Calculated properties

gamma-Si3N4 in Fd-3m, +4.5% uniaxial strain along [111]
functional: DFT (PBEsol)
calculated smallest direct gap: 2.820 eV
measured: unstrained Si3N4 (c (cubic), Fd-3m): band gap 4.8 eV

PtAu2Zn3 in P4/mmm, at the lattice parameters of NiAu2Zn3
functional: hybrid DFT (HSE06)
lowest optical phonon at the zone centre (negative if imaginary): 61.69 cm⁻¹

BaAl2Ge2 in I4/mmm
functional: WC
formation energy: -0.44 eV per atom

AgGaSSe in I212121
functional: DFT (r2SCAN)
lattice constant a: 5.766 Å
lattice constant b: 5.986 Å
lattice constant c: 10.70 Å
density: 5.190 g/cm³
mean distance to the nearest neighbour: 2.390 Å

Pt2Mo-type MoNi2 in Immm, -4.5% biaxial strain in the (001) plane
functional: DFT (r2SCAN)
density of states within about 0.2 eV of the Fermi level: 0.609 states/eV per atom
mean Fermi velocity: 4.268 10⁵ m/s
energy relative to the unstrained cell: 71.79 meV/atom
mean in-plane stress, positive in tension: -21.16 GPa

SrLiSi in P63/mmc
functional: r2SCAN+SOC
volume: 25.0 Å³ per atom

indium(II) sulfide (InS) in R3m
functional: HSE06+D3(BJ)
calculated smallest direct gap: 1.696 eV
measured: InS (orthorhombic, Pnnm): smallest direct gap 2.58 eV (single crystal, 10 K, optical absorption)

WAlSe3S in Amm2
functional: DFT (PBEsol)
highest zone-centre vibration of the computed cell: 396.0 cm⁻¹

Li3Te in Pm-3m, on the lattice of Ag3Te
functional: TM
density of states within about 0.2 eV of the Fermi level: 0.181 states/eV per atom

CaZnPb2As4 in I-4
functional: PET-OMat-S (machine-learned potential)
lowest optical phonon at the zone centre (negative if imaginary): 34.30 cm⁻¹

La2H2ClI3 in P3m1
functional: DD-PBE0
calculated smallest direct gap: 4.809 eV

CsAgI2 in P4/nmm
functional: PET-MAD-S 1.6 (machine-learned potential)
volume: 43.0 Å³ per atom

Hg2Zn3S3Te2 in R3m
functional: r2SCAN0
calculated band gap: 0.72 eV

ordered GaP0.2As0.8 in R3m
functional: hybrid DFT (HSE06)
formation energy: -0.47 eV per atom

β-krypton(II) fluoride in P42/mnm, external pressure of 1.5 GPa
functional: rVV10
volume: 18.4 Å³ per atom

wurtzite boron monophosphide in P63mc, -0.8% strain applied along the [11-20] axis
functional: vdW-DF3-opt2
volume: 11.6 Å³ per atom
measured: unstrained BP (F-43m): volume 11.77 Å³/atom (diffraction)